DFT results

Hg1 S4 Zn3 (P3m1) was studied in DFT-PBEsol (remark: doubtful), where its static dielectric constant equals 11.1. Within BLYP, Cd1 Mg5 O6 (Cmmm) (remark: doubtful: it includes the strain energy of another functional's geometry) is found to have a formation energy of -2.57 eV/atom. Al1 Ga3 O6 (Cm) was studied in GFN1-xTB (tight binding), where its volume equals 11.1 Å³/atom. Within DFT-PBE, Bi1 Cl2 Cu1 S1 (Cmcm) (-3% uniaxial deformation along [010], cell otherwise fixed) is found to have a lowest optical phonon at the zone centre (negative if imaginary) of -34.36 cm⁻¹. Ge2 Ta1 (I4/mmm) was studied in DFT-PBEsol, where its density of states within about 0.2 eV of the Fermi level equals 0.273 states/eV per atom and its mean Fermi velocity equals 7.903 10⁵ m/s. Within DFT-PBEsol, Hf1 N1 (P63/mmc) (pressure: 15 GPa) (remark: without LO-TO splitting) is found to have a highest zone-center phonon of 719 cm-1. Within PBEsol+U, Pb2BiNbO6 (P4/mmm) is found to have a volume of 15.0 Å³/atom. Cu5 Ir1 (R-3m) (pressure: 1.5 GPa) was studied in DFT-PBEsol, where its change in volume equals -0.911 %. Within PET-OMat-S+D3(BJ) (machine-learned potential), W4S7Se (P3m1) (+2.4% uniaxial strain along [1-100]) is found to have an energy relative to the unstrained cell of 6.685 meV/atom and a uniaxial stress, positive in tension of 4.941 GPa. Within CHGNet 0.3.0 (machine-learned potential), B2 RuAl (Pm-3m) (remark: without LO-TO splitting) is found to have a highest zone-center phonon of 164 cm-1. O6 Ru1 Sr2 Zr1 (Pmna) was studied in optB86b-vdW, where its density of states within about 0.4 eV of the Fermi level equals 0.292 states/eV per atom, its spin polarisation near the Fermi level equals -45.57 % and its largest spin moment on one atom equals 1.388 μB. Within DFT-PBEsol, Ga1 In1 N2 (P-4m2) is found to have a formation energy of -0.24 eV/atom. Experimentally, C (P63/mmc) has a = 2.49, c = 4.144 Å (diffraction). Experimentally, C (hexagonal, P63/mmc) has a density of 2.26 g/cm³ (293 K). hexagonal diamond (C) was studied in DFT-PBE, where its density equals 3.492 g/cm³, its mean distance to the nearest neighbour equals 1.542 Å, its lattice constant a equals 2.512 Å, its lattice constant c equals 4.181 Å and its mean distance from the C site to its 4 nearest neighbours equals 1.548 Å. Mg2 S1 Se1 (R3m) was studied in rSCAN, where its calculated band gap equals 3.34 eV. Within SevenNet-0 (machine-learned potential), Cd8 Ir3 Ni3 (C2/m) is found to have a volume of 17.7 Å³/atom. Within DFT-PBE, Cd1 Co1 O2 (Pmc21) (antiferromagnetic order between adjacent (001) planes) is found to have a largest spin moment on one atom of 2.432 μB. Measurements on Sb (R-3m) find a volume of 30.21 Å³/atom (299 K, diffraction). Within DFT-PBE, rhombohedral Sb is found to have a volume of 31.8 Å³/atom. Al1 Ga1 In1 N3 (P3m1) (-2.25% biaxial strain in (0001), no Poisson relaxation) was studied in DFT-PBE (remark: doubtful), where its hole mass (harmonic mean over directions) equals 0.411 m_e. Al2 Ca1 O6 Sr1 (P4/mmm) (uniaxially strained by -0.75% along [001]) was studied in DFT-PBE, where its volume equals 10.9 Å³/atom. Ti2NbTa2C5 (R3m) (-1.5% uniaxial strain along [0001]) was studied in DFT-PBEsol, where its density of states within about 0.2 eV of the Fermi level equals 0.322 states/eV per atom, its energy relative to the unstrained cell equals 3.509 meV/atom and its uniaxial stress, positive in tension equals -7.018 GPa. In experiments on ZnS (P63mc), the volume is 19.81 Å³/atom (diffraction). Within Stillinger-Weber (force field), wurtzite ZnS is found to have a volume of 19.7 Å³/atom. Ge2 O6 Sc1 Ta1 (Amm2) was studied in DFT-PBEsol, where its electron effective mass equals 0.55 m_e. Within HSE06@PBE, Ba2 Bi1 O6 Sb1 (Fm-3m) (under biaxial strain of -1.2% in the (001) plane) is found to have a calculated smallest direct gap of 4.040 eV. Within DFT-PBEsol, a 2D form of Cr1 Fe1 O4 (ΔL/L0 = +3% along the in-plane direction orthogonal to a shortest lattice vector, other dimensions clamped) is found to have a work function of 7.02 eV.